DFT results

orthorhombic ordered InP₀.₄Sb₀.₆ [Imm2]
functional: PET-MAD-S 1.6 (machine-learned potential)
lowest optical phonon at the zone centre (negative if imaginary): 40.16 cm⁻¹
mean lattice thermal conductivity at 300 K: 10.14 W/(m K)
mean lattice thermal conductivity at 300 K with a single isotope of each element: 10.18 W/(m K)

cubic Ba₂ScZrO₆ [Fm3̄m]
functional: r²SCAN
density of states within about 0.2 eV of the Fermi level: 0.703 states/eV per atom

tetragonal ScZrSi₂Sb₂ [P4mm]
functional: GGA-PBEsol
lowest optical phonon at the zone centre (negative if imaginary): 100.7 cm⁻¹

Mg5S2Te3 [I-4m2]
functional: PET-OMAD-S (machine-learned potential)
volume: 28.5 Å³ per atom

Ga2Al4N5As [Cm]
functional: GGA-PBEsol
formation energy: -0.84 eV per atom

Ga4SiGe3Te4 [Cm]
functional: r²SCAN+rVV10
density: 5.231 g/cm³
mean distance to the nearest neighbour: 2.494 Å
lattice constant a: 23.45 Å
lattice constant b: 4.036 Å
lattice constant c: 6.979 Å
β of the conventional cell: 95.69 °

Li2O [Fm-3m], +2.4% uniaxial strain along [110], other dimensions held
functional: DFT-LDA
energy relative to the unstrained cell: 2.111 meV/atom
uniaxial stress, positive in tension: 4.366 GPa

trigonal HfSn₃S₃Se₅ [P3m1], +0.5% uniaxial strain along [11-20]
functional: r²SCAN+D3(BJ)
energy relative to the unstrained cell: 0.220 meV/atom
uniaxial stress, positive in tension: 0.562 GPa

cubic Ti₃Te [Pm3̄n]
functional: r²SCAN
volume: 17.4 Å³ per atom

tetragonal LiSr₂AsO [P4/mmm]
functional: r²SCAN
volume: 21.2 Å³ per atom

orthorhombic PtTe₅ [Cmmm], at 1.5 GPa
functional: r²SCAN+rVV10
density of states within about 0.2 eV of the Fermi level: 0.312 states/eV per atom

trigonal PtPdTe₃S [P3m1]
functional: rVV10
formation energy: -0.31 eV per atom

hexagonal Zn₃S₂Se [P6₃mc]
functional: HSE
calculated band gap: 2.77 eV

hexagonal ScVB₄ [P6/mmm]
functional: PBEsol+DMFT
largest lasting moment of a d shell in the paramagnet: 0.104 μB
largest instantaneous moment of a d shell: 1.764 μB
mass enhancement of the quasiparticles: 1.113

TiNb2B4 [Immm]
functional: HSEsol
calculated band gap: 0.00 eV

monoclinic Ca₂TaNbO₇ [Cm]
functional: SevenNet-0 (machine-learned potential)
shear modulus (Hill average): 27.00 GPa
Young's modulus (Hill average): 73.15 GPa
highest zone-centre vibration of the computed cell: 855.1 cm⁻¹
energy of mixing from Ca2Nb2O7 and Ca2Ta2O7 in the C2/m structure: 0.087 meV/atom
Poisson's ratio (Hill average): 0.355
longitudinal speed of sound in a polycrystal: 5.322 km/s

MgPt3O8 [R-3m]
functional: HSE06+D3(BJ)
bulk modulus: 88 GPa

orthorhombic Li₃RhO₄ [Cmmm], -1% biaxial strain in the (010) plane
functional: GGA-PBEsol
calculated band gap: 0.25 eV

Zr3Cu2 [I4/mmm]
functional: mBEEF
formation energy: -0.11 eV per atom

1T-hafnium(IV) selenide [P3̄m1]
functional: MACE-MPA-0+D3(BJ) (machine-learned potential)
volume: 23.9 Å³ per atom

GaB3P3Sb [Cm]
functional: PET-OMat-S (machine-learned potential)
shear modulus (Hill average): 81.90 GPa
Young's modulus (Hill average): 198.3 GPa
Poisson's ratio (Hill average): 0.211
Vickers hardness (empirical estimate): 12.37 GPa
longitudinal speed of sound in a polycrystal: 7.233 km/s
transverse speed of sound in a polycrystal: 4.379 km/s

Y2AlGaW2O12 [P-3], on the lattice of Sc2AlGaW2O12
functional: HSE
calculated smallest direct gap: 4.873 eV

rhombohedral rubidium hexachlorostannate(IV) [R3̄]
functional: r²SCAN
calculated band gap: 3.05 eV
experiment: Rb2SnCl6 (Fm-3m): optical gap = 4.42 eV (powder, diffuse reflectance)

Cs2KIrH6 [Fm-3m]
functional: GGA-PBEsol
volume: 16.7 Å³ per atom

orthorhombic Ca₆Pd₂SbAu₃ [Immm]
functional: MACE-MPA-0 (machine-learned potential)
volume: 24.3 Å³ per atom

trigonal GaSc₂In₃N₆ [P3m1]
functional: GGA-PBEsol
static dielectric constant: 47.4

monoclinic MoTeS₄ [P2/m]
functional: DFT-LDA
density of states within about 0.2 eV of the Fermi level: 0.742 states/eV per atom
spin polarisation near the Fermi level: -6.57 %
largest spin moment on one atom: 0.291 μB

tetragonal Li₂ScBO₄ [I4̄]
functional: AM05
remark: doubtful
hole mass (harmonic mean over directions): 3.532 m_e

TiRh4Pt [F-43m]
functional: GGA-PBEsol
Poisson's ratio (Hill average): 0.328
longitudinal speed of sound in a polycrystal: 5.504 km/s
transverse speed of sound in a polycrystal: 2.787 km/s
elastic Debye temperature: 379.2 K

hexagonal ZrNi₂In₃ [P6/mmm]
functional: GGA-PBEsol
volume: 18.0 Å³ per atom

cubic SrAg₄In [F4̄3m]
functional: r²SCAN
volume: 21.4 Å³ per atom

Sr6Sb2AsBr3 [C2/m]
functional: GGA-PBEsol
remark: doubtful
electron effective mass: 0.23 electron masses